Simulation summary

Crystal & Symmetry & Case & experiment & Functional & net magnetization [Bohr magnetons per atom] \\
\hline
MnPtGa & P63/mmc & -2.4% biaxial strain in the (0001) plane, other dimensions held & unstrained MnPtGa (Ni2In type, P63/mmc): saturation moment per atom = 1.05 μB (powder, magnetometry) & TPSS & 1.07 \\